{"formula": "RbFeS2", "sg": "C2/c", "xc": "DFT-LDA", "largest local magnetic moment (spin contribution) [μ_B]": 2.859, "experiment": "ordered moment 1.83 μB (for Fe, ordered moment quoted from Bronger and co-workers)"}
{"formula": "V4S3O3", "sg": "C2", "xc": "DFT (PBEsol)", "remark": "doubtful", "largest local magnetic moment (spin contribution) [μ_B]": 1.623}
{"formula": "MoVSe4", "sg": "P-6m2", "xc": "DFT (PBEsol)", "largest local magnetic moment (spin contribution) [μ_B]": 1.177}
{"formula": "CsOsF6", "sg": "R-3", "case": "-1.5% uniaxial strain along [1-100]", "xc": "r²SCAN0", "largest local magnetic moment (spin contribution) [μ_B]": 2.397}
{"formula": "Cs2CoF6", "sg": "Fm-3m", "xc": "LDA+U", "largest local magnetic moment (spin contribution) [μ_B]": 3.463}
{"formula": "CuO2F6", "sg": "P-1", "case": "at 1 GPa", "xc": "PBEsol+SOC", "largest local magnetic moment (spin contribution) [μ_B]": 0.366, "maximum absolute site-resolved orbital moment m_orb [μ_B]": 0.005}
{"formula": "Ba2TiMnO6", "sg": "Fm-3m", "xc": "PBEsol+U", "remark": "not the ground state", "largest local magnetic moment (spin contribution) [μ_B]": 3.028}
{"formula": "MgVO2", "sg": "C2/m", "case": "+1% uniaxial strain along [100]", "xc": "WC", "largest local magnetic moment (spin contribution) [μ_B]": 1.954}
{"formula": "Mg2NiO3", "sg": "Immm", "case": "-1% uniaxial strain along [100]", "xc": "PBEsol+U", "largest local magnetic moment (spin contribution) [μ_B]": 1.748, "elastic strain energy [meV/atom]": 0.929, "σ_uniaxial (tensile > 0) [GPa]": -3.183}
{"formula": "Na3MnH6", "sg": "R-3", "xc": "revTPSS", "largest local magnetic moment (spin contribution) [μ_B]": 2.139}
{"formula": "Ba2CuNiO4", "sg": "C2/m", "case": "-1% biaxial strain in the (001) plane", "xc": "optB88-vdW", "largest local magnetic moment (spin contribution) [μ_B]": 0.445}
{"formula": "La2CrMoO8", "sg": "C2", "case": "+2% uniaxial strain along [001]", "xc": "AM05", "largest local magnetic moment (spin contribution) [μ_B]": 1.633}
{"formula": "Cu2MnGeS2Te2", "sg": "Fmm2", "xc": "TASK", "largest local magnetic moment (spin contribution) [μ_B]": 4.465}
{"formula": "CrGaV2O8", "sg": "C2/m", "xc": "WC", "largest local magnetic moment (spin contribution) [μ_B]": 2.690}
{"formula": "MgMnC2O6", "sg": "R-3", "case": "-1.5% biaxial strain in the (10-10) plane, other dimensions held", "xc": "DFT (r2SCAN)", "largest local magnetic moment (spin contribution) [μ_B]": 4.422, "elastic strain energy [meV/atom]": 3.768, "mean in-plane stress (negative in compression) [GPa]": -4.287}
{"formula": "VSe", "sg": "P63/mmc", "xc": "MN12-SX", "remark": "not the ground state", "largest local magnetic moment (spin contribution) [μ_B]": 2.642}